DFT results

* VW (space group Pm-3m): PBEsol resistivity at 300 K 6.3 μΩ cm
* CuTaAl₆ (space group P4/mmm, no. 123): PBEsol resistivity at 300 K 27.2 μΩ cm
* ZrPdGa (space group P6̄m2, no. 187), same cell size and shape as NbPdGa: PBEsol resistivity at 300 K 20.6 μΩ cm
* WMoPt2 (space group P4/mmm): r²SCAN resistivity at 300 K 26.2 μΩ cm
* V₂AlC MAX phase (space group P6₃/mmc, no. 194), ε_biax = -0.5% in the (101̄0) plane: r²SCAN resistivity at 300 K 18.2 μΩ cm [expt.: unstrained V2AlC (P63/mmc): resistivity = 25 μΩ cm (300 K)]
* D019 YAl3 (space group P63/mmc): r²SCAN resistivity at 300 K 15.9 μΩ cm
* HfTi₃N₄ (space group Pmm2, no. 25): PBEsol resistivity at 300 K 19.9 μΩ cm
* SrCu₂Sn (space group R3̄m, no. 166): PBEsol resistivity at 300 K 17.8 μΩ cm
* YMo₅ (space group P4/mmm, no. 123), same cell size and shape as ScMo₅: PBEsol resistivity at 300 K 11.6 μΩ cm
* Hf3VN4 (space group Pmm2): PBEsol resistivity at 300 K 45.1 μΩ cm
* AgCuSi (space group F4̄3m, no. 216): r²SCAN resistivity at 300 K 7.0 μΩ cm
* Ba₂Rh₂Zn (space group Immm, no. 71): r²SCAN resistivity at 300 K 27.8 μΩ cm
* LaNi₂P₂ (space group I4/mmm, no. 139), +2% biaxial (001) strain at constant perpendicular cell length: PBEsol resistivity at 300 K 30.4 μΩ cm [expt.: unstrained LaNi2P2 (I4/mmm): resistivity = 152 μΩ cm (polycrystal, 300 K, four-probe ac)]
* Nb₂IrZn (space group P4/mmm, no. 123): r²SCAN (remark: doubtful) resistivity at 300 K 34.5 μΩ cm
* Zr₃C₂ (space group R3̄m, no. 166), same cell size and shape as Ta₃C₂: r²SCAN resistivity at 300 K 17.6 μΩ cm
* TiVMoIr (space group F4̄3m, no. 216): r²SCAN resistivity at 300 K 18.7 μΩ cm